PbHgSeTe (R3m) was studied in r2SCAN (remark: doubtful), where its density of states N(E) averaged over approximately E_F ± 0.2 eV equals 0.131 states/eV per atom.
Within PBE+D3(BJ), 1T-TaS2 (at 8 GPa) is found to have a relative volume variation of -10.57 %.
CdZn3O4 (P3m1) (on the lattice of MgZn3O4) was studied in LAK, where its calculated electronic band gap equals 0.74 eV. Measurements on CdZn3O4 (alloy, P63mc) find a band gap of 2.46 eV (film, near-band-edge luminescence).
Within PBEsol, cubic perovskite BaRuO3 (Pm-3m) is found to have a net spin moment of 0.23 μ_B/atom. As measured, BaRuO3 (Pm-3m) has a saturation moment per atom of 0.16 μB (3C cubic perovskite).
Within PBEsol, rhombohedral GeSe (R3m) is found to have a calculated electronic band gap of 0.40 eV. As measured, GeSe (Pnma) has a band gap of 1.08 eV (powder, optical reflectance).
Sc2Ge2O5 (P-3m1) was studied in r2SCAN, where its electron effective mass m* equals 0.61 mₑ.
Ge2SiN4 (Cc) (-2% uniaxial strain along [010]) was studied in PBEsol (remark: doubtful), where its hole effective mass (harmonic mean over directions) equals 1.337 mₑ.
anatase HfO2 (I41/amd) was studied in SevenNet-0 (machine-learned potential), where its Voigt–Reuss–Hill shear modulus equals 48.04 GPa, its Hill-averaged Young's modulus equals 132.0 GPa, its elastic stiffness c11 equals 325.1 GPa, its elastic stiffness c12 equals 93.21 GPa, its elastic stiffness c13 equals 133.3 GPa and its elastic stiffness c33 equals 215.3 GPa. Measurements on HfO2 (P21/c) find a shear modulus of 109.2 GPa (powder, sonic resonance at room temperature). Measurements on HfO2 (monoclinic, P21/c) find a Young's modulus of 240 GPa (298 K).
Within PBE, TaSnSe4 (P-3m1) (remark: doubtful: it includes the strain energy of another functional's geometry) is found to have a heat of formation of -0.49 eV/atom.
Within PBEsol, Zn2SeTe (P3m1) (at 8 GPa) is found to have a lowest optical phonon frequency at Γ (imaginary shown as negative) of 32.86 cm^-1.
Within PBEsol, Ru4RhCo3 (Pmm2) (+2% biaxial strain in the (001) plane, other dimensions held) (remark: doubtful) is found to have a net spin moment of 0.39 μ_B/atom.
Ti3ZrNb2N6 (P3m1) (at 8 GPa) was studied in r2SCAN, where its volume equals 10.1 Å^3/atom.